InAl3O6 [R3] by HSE06 => calculated E_g (direct) 5.540 eV
MgO [Fm-3m], at 3 GPa by GGA-PBE => volume 9.4 Å³/atom; vs measured: MgO (Fm-3m) at ambient pressure: volume = 9.34 Å³/atom (diffraction)
YScInN3 [Imm2, orthorhombic] by rSCAN (remark: doubtful: it includes the strain energy of another functional's geometry) => ΔE_f -1.35 eV atom⁻¹
TmLa6VNi2 [P4/mbm, tetragonal] by GGA-PBE => ΔE_f -0.07 eV atom⁻¹
Hf3Se5S, sheet by TPSS => hole effective mass m_h* harmonically averaged over directions 0.201 m_0
Li2In2SiGe3O12 [P1] by GGA-PBE => hole effective mass m_h* harmonically averaged over directions 2.721 m_0
alpha-cristobalite silicon dioxide [P43212, tetragonal], uniaxial strain ε = -2% along [110] by PET-OMat-S (machine-learned potential) => volume 15.0 Å³/atom; vs measured: unstrained SiO2 (P41212): volume = 14.27 Å³/atom (diffraction)
NiRu [Pmm2, orthorhombic] by GGA-PBEsol => D(E) averaged from about 0.2 eV below to about 0.2 eV above E_F 1.251 states/eV per atom